Simulation summary

## indium gallium aluminum phosphide (In$_{3}$Ga$_{2}$AlP$_{6}$) in P3m1
r²SCAN results
computed max. energy gap near E$_{F}$: 1.162 eV
computed highest occupied to lowest unoccupied eigenvalue gap: 1.162 eV

## HCdOCl in P6$_{3}$mc, phosphorus substitutional on oxygen, 1 of 8 replaced
HSE06 results
computed max. energy gap near E$_{F}$: 2.169 eV
computed highest occupied to lowest unoccupied eigenvalue gap: 0.000 eV
M$_{tot}$ per cell: 1 Bohr magnetons
largest local magnetic moment (spin contribution): 0.333 Bohr magnetons

## CuPt-ordered In$_{0.5}$Ga$_{0.5}$P in R3m, cadmium substitutional on indium, 1 of 7 replaced
SCAN results
computed max. energy gap near E$_{F}$: 1.029 eV
computed highest occupied to lowest unoccupied eigenvalue gap: 0.000 eV
expt.: undoped In0.5Ga0.5P (R3m): band gap 1.8 eV (spontaneously ordered sample, approximate value)

## O3-CoNaO$_{2}$ in R-3m
HSE06 results
computed max. energy gap near E$_{F}$: 4.048 eV
computed highest occupied to lowest unoccupied eigenvalue gap: 4.048 eV

## Mo2Se3Te in P-3m1
HSE06 results
computed max. energy gap near E$_{F}$: 0.924 eV
computed highest occupied to lowest unoccupied eigenvalue gap: 0.924 eV
expt.: Mo2Se3Te (alloy, P63/mmc): optical gap 1.42 eV (1 layer, photoluminescence peak)

## ordered Cd$_{0.4}$Zn$_{0.6}$Te in I-4m2, iodine substitutional on tellurium (site 2 of 3), 10% I-doped
PBEsol results
computed max. energy gap near E$_{F}$: 0.776 eV
computed highest occupied to lowest unoccupied eigenvalue gap: 0.000 eV
expt.: Cd0.4Zn0.6Te (alloy, zincblende, F-43m): optical gap 1.7 eV (film, direct, thermally evaporated, annealed at 400 C in Ar, UV-VIS-NIR spectroscopy)

## ordered Ge$_{0.7}$Si$_{0.3}$ in Cm, aluminum substitutional on silicon (site 2 of 3), 1 of 9 replaced
LDA results
computed max. energy gap near E$_{F}$: 0.215 eV
computed highest occupied to lowest unoccupied eigenvalue gap: 0.000 eV

## trigonal Se, neutral single vacancy, biaxial ε$_{∥}$ = +3% on (0001), 27 atoms/cell
PBE0@PBE results
remark: doubtful
computed max. energy gap near E$_{F}$: 1.143 eV
computed highest occupied to lowest unoccupied eigenvalue gap: 1.143 eV
expt.: undoped Se (hexagonal, P3121): band gap 1.74 eV (300 K)

## Mg2ZnO3 in P21/m, neutral O vacancy (next to 5 Mg and 1 Zn), 24-atom cell
LDA results
computed max. energy gap near E$_{F}$: 2.152 eV
computed highest occupied to lowest unoccupied eigenvalue gap: 2.152 eV

## ringwoodite (Mg$_{2}$SiO$_{4}$), copper substitutional on magnesium, 1 of 16 replaced
r²SCANh results
computed max. energy gap near E$_{F}$: 3.962 eV
computed highest occupied to lowest unoccupied eigenvalue gap: 0.000 eV
M$_{tot}$ per cell: 1 Bohr magnetons
largest local magnetic moment (spin contribution): 0.665 Bohr magnetons
expt.: undoped Mg2SiO4 (forsterite, Pnma): band gap 7.8 eV

## Ga4TeSeS2 in P3m1
HSE06 results
computed max. energy gap near E$_{F}$: 1.217 eV
computed highest occupied to lowest unoccupied eigenvalue gap: 1.217 eV

## ordered ZrS$_{0.5}$Se$_{1.5}$ in P3m1
HSE06 results
computed max. energy gap near E$_{F}$: 0.944 eV
computed highest occupied to lowest unoccupied eigenvalue gap: 0.944 eV

## Cd2ZnS3 in P3m1, Mn substituting for Zn, 1 in 4
LDA results
computed max. energy gap near E$_{F}$: 0.820 eV
computed highest occupied to lowest unoccupied eigenvalue gap: 0.820 eV

## BiSb$_{3}$Se$_{3}$Te$_{3}$ in Pm, neutral tellurium vacancy (next to 1 Bi and 2 Sb), 40 atoms/cell
HSE06@PBE results
computed max. energy gap near E$_{F}$: 0.501 eV
computed highest occupied to lowest unoccupied eigenvalue gap: 0.501 eV

## Zn$_{4}$Mg$_{12}$Te$_{15}$I in R3m
PBEsol results
computed max. energy gap near E$_{F}$: 1.804 eV
computed highest occupied to lowest unoccupied eigenvalue gap: 0.000 eV

## 2H-ZnS
PBE results
computed max. energy gap near E$_{F}$: 2.060 eV
computed highest occupied to lowest unoccupied eigenvalue gap: 2.060 eV
expt.: band gap 3.91 eV (2H, 2 K, gap at Gamma)